Calculated properties

PET-OMAD-S (machine-learned potential) run on PbGeSi14 in P-42m finished: elastic modulus C44 = 52.31 GPa, VRH Poisson's ratio = 0.275, longitudinal wave velocity of the polycrystalline aggregate = 6.434 km s⁻¹, polycrystalline shear wave velocity = 3.587 km s⁻¹, elastic Debye temperature θD = 430.1 K
GGA-PBEsol run on MoO₆Re in P4/mmm, No. 123 (remark: doubtful: it includes the strain energy of another functional's geometry) finished: ΔEf = -1.83 eV per atom
GGA-PBEsol run on hexagonal LiO in P63/mmc, +1.5% biaxial strain in the (0001) plane, other dimensions held finished: lowest zone-centre optic mode frequency (negative when imaginary) = 131.4 1/cm, mean high-frequency relative permittivity = 3.191, direction-averaged n(0) = 1.786, birefringence (ne − no) = 0.321
GGA-PBEsol run on CdMg₃Te₄ in Cm, No. 8 finished: electron band mass = 0.15 mₑ
PBE+D3(BJ) run on GaInS₂ in P6̄m2, No. 187 finished: average volume per atom = 23.9 Å³/atom
MACE-MPA-0 (machine-learned potential) run on AlO₆Ti₃ in R3, No. 146 finished: average volume per atom = 10.2 Å³/atom
PBE+U run on CdEu₂Se₃ in Pnma, No. 62 finished: lattice constant a = 9.172 Å, length of lattice vector b = 4.310 Å, c = 17.50 Å
GGA-PBE run on Ni₂PdPtSi₄ in Pm, No. 6, -2% equibiaxial strain in (100) finished: lattice constant a = 5.519 Å, length of lattice vector b = 3.380 Å, c = 5.758 Å, D_calc = 8.213 g/cm3, mean nearest-neighbor separation = 2.325 Å, min. Pt–1NN distance = 2.411 Å
HSE06@PBE run on BP in P6̄m2, No. 187 finished: calculated bandgap energy = 1.05 eV [measured: BP (phase not stated): band gap 2.1 eV (indirect, approximate)]
PET-MAD-S 1.6 (machine-learned potential) run on BiSe₄Ta in C2/c, No. 15 (remark: doubtful: it relaxed to a cell whose proportions differ from the given one's by over 8%) finished: G_Hill = 16.12 GPa, VRH Young's modulus = 39.95 GPa, energy relative to the Cmmm phase = -135.4 meV/atom, VRH Poisson's ratio = 0.239, longitudinal wave velocity of the polycrystalline aggregate = 2.654 km s⁻¹, polycrystalline shear wave velocity = 1.554 km s⁻¹
MACE-MPA-0 (machine-learned potential) run on W3SO12 in Pmmm finished: average volume per atom = 13.0 Å³/atom
PBE+D3(BJ) run on ZrCl4 in P2/c, -2% uniaxial strain along [100] finished: lowest zone-centre optic mode frequency (negative when imaginary) = 48.28 1/cm, mean high-frequency relative permittivity = 3.398, direction-averaged n(0) = 1.843
GGA-PBEsol run on S₂Se₂SnTi, atomically thin sheet finished: mean nearest-neighbor separation = 2.496 Å, z_max − z_min of the atomic positions = 3.180 Å, lattice constant a = 3.508 Å, length of lattice vector b = 6.374 Å, average distance from the Ti site to its 6 nearest neighbors = 2.518 Å
GGA-PBEsol run on tetragonal PdO in P42/mmc finished: lowest zone-centre optic mode frequency (negative when imaginary) = 158.1 1/cm
optB88-vdW run on BaS₃Ti in P3m1, No. 156 finished: average volume per atom = 24.2 Å³/atom [measured: BaS3Ti (P63/mmc): volume 22.92 Å³/atom (diffraction)]
DFT-LDA run on MgO (remark: doubtful: it includes the strain energy of another functional's geometry) finished: ΔEf = -2.85 eV per atom [measured: formation enthalpy -601.7 kJ/mol (298 K, Kubaschewski thermochemical tables)]
MACE-MPA-0 (machine-learned potential) run on BiHf₂NaO₆ in R3, No. 146 finished: ΔEf = -2.85 eV per atom
GGA-PBEsol run on CMo₂N₂Ta in Cm, No. 8, +0.8% equibiaxial strain in (100) finished: average volume per atom = 10.4 Å³/atom
GGA-PBE run on NbPtRu₅Ta in Pmm2, No. 25, -1% equibiaxial strain in (001) finished: lattice constant a = 3.866 Å, length of lattice vector b = 3.874 Å, c = 7.877 Å, D_calc = 13.71 g/cm3, mean nearest-neighbor separation = 2.733 Å, min. Ru–1NN distance = 2.727 Å
rSCAN run on Ru₇Si₄ in P6̄m2, No. 187 finished: average volume per atom = 14.1 Å³/atom
EAM (force field) run on Ni finished: average volume per atom = 10.9 Å³/atom [measured: volume 10.94 Å³/atom (diffraction)]
GGA-PBE run on C₅Nb₂Zr₃ in I4/mmm, No. 139, 10 GPa finished: volumetric strain = -3.636 %
AM05 run on Ge₄NiPd₂Pt in Pm, No. 6, -1.5% equibiaxial strain in (001) finished: average volume per atom = 15.2 Å³/atom
GGA-PBEsol run on MoN₃TaW in P3m1, No. 156, (0001) in-plane biaxial strain of +2%, no out-of-plane cell relaxation finished: D(E) averaged from about 0.2 eV below to about 0.2 eV above EF = 0.512 states/eV per atom
PET-OMat-S (machine-learned potential) run on cubic BaO₃Ti in Pm3̄m, No. 221, -1.2% uniaxial deformation along [110] finished: E(ε) − E(0) = 1.584 meV/atom, axial stress under uniaxial loading (tensile positive) = -3.255 GPa
HSE run on Ge₃Si in P4̄m2, No. 115 finished: calculated bandgap energy = 0.93 eV
GFN1-xTB (tight binding) run on MoNbSSe₃ in P3m1, No. 156, +0.5% equibiaxial strain in (0001) (remark: doubtful: it relaxed to a cell whose proportions differ from the given one's by over 8%) finished: calculated bandgap energy = 0.00 eV
r²SCAN run on WVTe4, sheet, on the lattice of WMoTe4 finished: electron work function = 5.00 eV
GGA-PBE run on WTe2, sheet finished: D(E) averaged from about 0.2 eV below to about 0.2 eV above EF = 0.162 states/eV per atom
DFT-LDA run on ZrMoS4 in P-6m2, -1.6% biaxial strain in the (0001) plane (remark: doubtful) finished: D(E) averaged from about 0.2 eV below to about 0.2 eV above EF = 0.172 states/eV per atom
PBE+D3(BJ) run on AuS₂Sb in P4mm, No. 99, +2.4% uniaxial deformation along [110] (remark: without LO-TO splitting) finished: highest-frequency Γ mode without LO–TO splitting = 311 1/cm
DFT-LDA run on NbS₃SeSn in P3m1, No. 156 finished: average volume per atom = 20.3 Å³/atom